Simulation summary

formula, space group, system, method, result, measured
LiSrAuSnP, P4/nmm, -, r²SCAN, density 6.69 g/cm³; energy above competing phases 14 meV/atom; states at Fermi level 0.19 per eV per atom, -
YGeS, P4/nmm, "wavelength: 633, thickness: 10", r²SCAN, least plasma energy over polarisations 1.17 eV; ratio of the second-greatest to the greatest of the three principal plasma energies 1; reflectance at 633 nm 58 %; plasmonic quality −ε1/ε2 at 633 nm 0.59; lightness L* 76; redness a* 0.00, -
Hf2BC, Cmcm, -, r²SCAN, formation energy -0.94 eV/atom, -
MgCN2, R-3m, -, G0W0 with the Bethe-Salpeter equation (from r2SCAN), energy of the lowest direct exciton by G0W0 and the Bethe-Salpeter equation 6.15 eV; calculated binding energy of the exciton that the optical gap counts 1.10 eV, -
NaAgF4, I4/mcm, -, HSE, volume 13.8 Å³/atom, volume 13.50 Å³/atom (diffraction)
NaPb2SbS4, Fmm2, -, r2SCAN with spin-orbit coupling, Rashba coefficient of the valence edge in r2SCAN 1.43 eV Å; valley splitting of the valence edge in r2SCAN 0.000 meV, -
TbBS3, Pna2_1, -, "r2SCAN, of the electrons alone, at long wavelengths", refractive index 2.499; birefringence 0.078, -
Mg4HgO5, P3m1, -, r²SCAN, formation energy -2.44 eV/atom, -
NaBa2CuO4, I4/mmm, -, HSE, calculated band gap 2.29 eV, -
NaCo(CO3)2, P-31c, -, r²SCAN, density 3.45 g/cm³; energy above competing phases -25 meV/atom; cohesive energy 5.34 eV/atom, -
ScNiAl5, P4/mmm, -, r²SCAN, volume 16.1 Å³/atom, -
LiScMg2Sn2, Fdd2, -, r²SCAN, formation energy -0.38 eV/atom, -
Pt2CuZn, Fm-3m, -, r²SCAN, density 15.73 g/cm³; energy above competing phases 0 meV/atom; cohesive energy 4.60 eV/atom; states at Fermi level 0.16 per eV per atom, -
ZrSeS, P3m1, -, HSE, calculated band gap 1.32 eV, "ZrSeS (P-3m1): band gap 1.46 eV (single crystal, n-type, approximate)"
CdSn2Se3, P-3m1, -, r²SCAN, density 6.27 g/cm³; energy above competing phases 76 meV/atom; cohesive energy 3.01 eV/atom, -
SrPdH3, Pm-3m, -, HSE, density 5.85 g/cm³, -
B2O3, P3_2, -, r²SCAN, static dielectric constant 6.4, B2O3 (amorphous): static permittivity 3.2 (trace sodium oxide impurity)
PbHfO3, R3c, -, r²SCAN, density 10.11 g/cm³; energy above competing phases 18 meV/atom; cohesive energy 6.30 eV/atom, -
BaPdGe, P2_13, -, r²SCAN, formation energy -0.82 eV/atom, -
RbAcO2, R-3m, -, HSE, formation energy -2.56 eV/atom, -
CsNb2HO5, P2, -, r²SCAN, volume 14.6 Å³/atom, -
Na3AgS2, Ibam, -, HSE, net magnetic moment 0.00 μB/atom, -
Cu2InGaS4, I-42m, -, r²SCAN, density 4.61 g/cm³; energy above competing phases 3 meV/atom; cohesive energy 3.77 eV/atom, -
garnet-type Na3Li3Sc2F12, -, -, HSE, calculated band gap 9.41 eV, -